HfZrTi₂O₈ (P4̄m2), (110) in-plane biaxial strain of -2.4%; GW (G0W0@PBE); theoretical minimum direct band gap: 4.027 eV
KYHf₂O₆ (Amm2); DFT-PBE; formation energy: -3.24 eV per atom
fcc Ru; CHGNet 0.3.0 (machine-learned potential); volume per atom: 14.0 Å^3/atom; vs experimental value: Ru (P63/mmc): volume = 13.57 Å³/atom (diffraction)
Pb₂HfTaO₆ (P4/mmm), (001) in-plane biaxial strain of +1%; DFT-PBE; theoretical electronic band gap: 0.00 eV
Cu₃Mg₂CdP₄ (P4̄2m); LDA+SOC; theoretical electronic band gap: 0.00 eV
CdBiO₂Cl (P2₁/m), ε_[001] = -1%, uniaxial; PBE+D3(BJ); m_e*: 0.66 m_e
Co₂Pd (P3̄m1), (0001) in-plane biaxial strain of -3%, no out-of-plane cell relaxation; DFT-PBEsol; total magnetic moment per atom: 1.20 μB per atom
ordered Hf₀.₇₅Zr₀.₂₅O₂ (P4̄m2); DFT-PBE; m_e*: 1.05 m_e
Al2AsP (F-43m); PET-OMAD-S (machine-learned potential); lowest Γ-point phonon frequency excluding acoustic modes (imaginary reported as negative): 71.48 cm^-1
Ti₃Co₃Si₂Ge (P6̄), (0001) in-plane biaxial strain of -2%; DFT-PBE; theoretical electronic band gap: 0.00 eV
Sc₂HfSiO₇ (Cm), fixed Sc₂GeSiO₇ cell; DFT-PBEsol; average nearest-neighbour interatomic distance: 1.794 Å; average distance from the Hf site to its 4 nearest neighbors: 1.923 Å
CuBiSe₂ (Pmmn), (010) in-plane biaxial strain of +1.6%; PBE+D3(BJ) (remark: doubtful); ⟨σ_∥⟩ (tension positive): 1.383 GPa
anatase TiO₂ (I4₁/amd), (001) in-plane biaxial strain of +2%; PET-MAD-S 1.6+D3(BJ) (machine-learned potential); strain energy: 8.210 meV per atom; ⟨σ_∥⟩ (tension positive): 5.833 GPa
In₂AlP₃ (P3m1); DFT-PBE (remark: doubtful: it includes the strain energy of another functional's geometry); formation energy: -0.35 eV per atom
CrMoN2 (P3m1), -1% uniaxial strain along [1-100]; DFT-PBE; lattice parameter a: 5.579 Å; unit-cell parameter c: 5.410 Å; density: 7.964 g/cm3; average nearest-neighbour interatomic distance: 2.047 Å; shortest center-to-vertex distance in the Mo coordination polyhedron: 2.043 Å; longest Mo bond length in the first coordination shell: 2.183 Å
CoZnSiO₄ (Imma), (100) in-plane biaxial strain of -1%; rigid-ion Morse (force field); strain energy: 2.198 meV per atom; ⟨σ_∥⟩ (tension positive): -3.599 GPa